First-principles data

Ag$_3$PO$_4$ (P$\bar{4}$3n) (uniaxial strain ε = +0.8% along [001]) was studied in MACE-MPA-0 (machine-learned potential), where its elastic strain energy equals 0.122 meV per atom and its σ (uniaxial, tension positive) equals 0.338 GPa.

La$_4$PTe$_3$ (Cmmm) was studied in HSE12s, where its mean density of states in a window of roughly ±0.2 eV centred on E$_F$ equals 0.430 states/eV per atom.

Within r2SCAN+D3(BJ), AuHSe (P$\bar{1}$) is found to have a bulk elastic modulus of 18 GPa.

Within hybrid DFT (HSE06), Ni$_7$Fe$_3$ (C2/m) (+1.5% biaxial strain parallel to (001)) is found to have a total magnetic moment per atom of 1.55 μB/atom. Experimentally, unstrained Fe0.3Ni0.7 (alloy, Fm-3m) has a saturation moment per atom of 1.26 μB (magnetisation).

Within DFT (r2SCAN), RuNi (Pm$\bar{3}$m) (lattice parameters set to NiCu values) is found to have a mean density of states in a window of roughly ±0.2 eV centred on E$_F$ of 0.918 states/eV per atom, an average Fermi velocity of 5.158 10⁵ m/s, a c$_{11}$ of 407.3 GPa, a c$_{12}$ of 451.1 GPa, a c$_{44}$ of 285.2 GPa and a largest local spin magnetic moment μ$_{spin}$ of 0.000 μ_B.

Within hybrid DFT (HSE06), ordered In$_{0.25}$Ga$_{0.75}$P (P3m1) is found to have a calculated E$_g$ (direct) of 1.758 eV.

Within LDA (VWN), AuEu$_2$Ge (Fm$\bar{3}$m) is found to have a total magnetic moment per atom of 3.37 μB/atom.

AlPd$_3$AuNi (P$\bar{6}$m2) was studied in DFT (LDA) (remark: doubtful), where its mean density of states in a window of roughly ±0.2 eV centred on E$_F$ equals 0.496 states/eV per atom.

Within rVV10, Cr2CdC (Cm) (spins parallel) (remark: doubtful) is found to have a largest local spin magnetic moment μ$_{spin}$ of 0.079 μ_B.

PtRh$_5$ (P$\bar{6}$2m) was studied in r2SCAN+SOC, where its calculated band gap equals 0.00 eV.

InSc$_4$SeS$_2$ (P2/m) was studied in hybrid DFT (HSE06), where its mean density of states in a window of roughly ±0.2 eV centred on E$_F$ equals 0.397 states/eV per atom.

Within hybrid DFT (HSE06), MnN$_2$S$_2$ (P$\bar{3}$m1) (remark: doubtful: it includes the strain energy of another functional's geometry) is found to have a formation energy per atom of -0.30 eV atom⁻¹.

M'-YTaO4 (P2/c) (+1.2% shear strain between [010] and [001]) was studied in HSE06+BSE, where its binding energy of the lowest Q = 0 exciton equals 1.107 eV, its spectral position of the lowest-energy bright exciton equals 5.497 eV and its refractive index at λ = 589 nm from the Bethe–Salpeter equation equals 2.183.

Within DFT-PBEsol, H$_8$Co$_3$P$_2$O$_{12}$ (P2$_1$/c) is found to have a θ$_D$ from the mean sound velocity of 532.6 K.

AlFeGe (P4$_2$/mmc) was studied in AM05 (remark: doubtful: it includes the strain energy of another functional's geometry), where its energy per atom referenced to the P4/nmm structure equals 79.24 meV per atom.

Within DFT-PBEsol, Cu$_2$BaGeS$_4$ (I$\bar{4}$2m) is found to have a calculated band gap of 0.68 eV. In experiments on Cu2BaGeS4 (P3121), the band gap is 2.49 eV (UV-vis diffuse reflectance).

Within DFT (r2SCAN), GaV$_3$C (Cmcm) (under an applied pressure of 1.5 GPa) is found to have a mean density of states in a window of roughly ±0.2 eV centred on E$_F$ of 0.570 states/eV per atom.

Within DFT-PBEsol, InCuFe2Te4 (I-42m) is found to have a mean density of states in a window of roughly ±0.2 eV centred on E$_F$ of 0.903 states/eV per atom and a largest local spin magnetic moment μ$_{spin}$ of 2.701 μ_B.

Al$_5$InAs$_3$P$_3$ (P3m1) was studied in SOGGA11-X, where its calculated E$_g$ (direct) equals 3.878 eV.

Within PET-OMAD-S (machine-learned potential), ordered TaW$_{4.5}$Mo$_{0.5}$ (P$\bar{3}$m1) (+0.8% biaxial strain parallel to (11$\bar{2}$0)) is found to have a cell volume per atom of 16.1 Å3/atom.

CO$_2$ (Pnma) was studied in DFT (LDA) (remark: without LO-TO splitting), where its highest Γ-point phonon frequency equals 2428 cm⁻¹. In experiments on CO2 (alpha-CO2 (cubic), Pa-3), the highest zone-centre phonon is 2344 cm⁻¹ (film, 65 K, infrared transmission spectroscopy).

Within GW (G₀W₀@HSE06), FeLiS$_2$ (I$\bar{4}$2d) is found to have a calculated band gap of 3.39 eV.

Pb2BiTaO6 (C2/m) (-3% biaxial strain in the (100) plane) was studied in HSE06@PBE, where its calculated E$_g$ (direct) equals 3.174 eV.

Fe$_4$N$_3$ (I4/mmm) (FM state) was studied in rMS-RPBEl, where its mean density of states in a window of roughly ±0.4 eV centred on E$_F$ equals 0.878 states/eV per atom, its spin polarization P close to the Fermi level equals -55.46 % and its largest local spin magnetic moment μ$_{spin}$ equals 1.978 μ_B.

L21 Au$_2$MnIn was studied in r2SCAN+SOC, where its total magnetic moment per atom equals 1.04 μB/atom.

CBr4 (I-42m) (at 1 GPa) was studied in HSE06+D3, where its cell volume per atom equals 28.8 Å3/atom. When CBr4 (C2/c) at ambient pressure is measured, the volume is 31.88 Å³/atom (diffraction).

Within LDA+U, VPO$_5$ (C2/c) is found to have an energy per atom referenced to the P4/nmm structure of 14.52 meV per atom.

Within DFT (r2SCAN), Al$_2$RhRu$_2$Ti (P4mm) is found to have a cell volume per atom of 13.7 Å3/atom.

VO$_2$(R) was studied in BLYP, where its total magnetic moment per atom equals 0.33 μB/atom.

Mn$_2$V (I4/mmm) was studied in LDA+SOC, where its mean density of states in a window of roughly ±0.2 eV centred on E$_F$ equals 1.222 states/eV per atom.

Within PET-MAD-S 1.6 (machine-learned potential), In5AlGa2PAs7 (Pm) (-4.5% biaxial strain in the (100) plane, other dimensions held) is found to have an elastic strain energy of 51.59 meV per atom and a mean in-plane stress σ$_∥$ (positive = tensile) of -7.811 GPa.

Within DFT-PBEsol, IrFeZr$_2$ (P4/mmm) (two-up, one-down spin sequence) is found to have a total magnetic moment per atom of 0.10 μB/atom.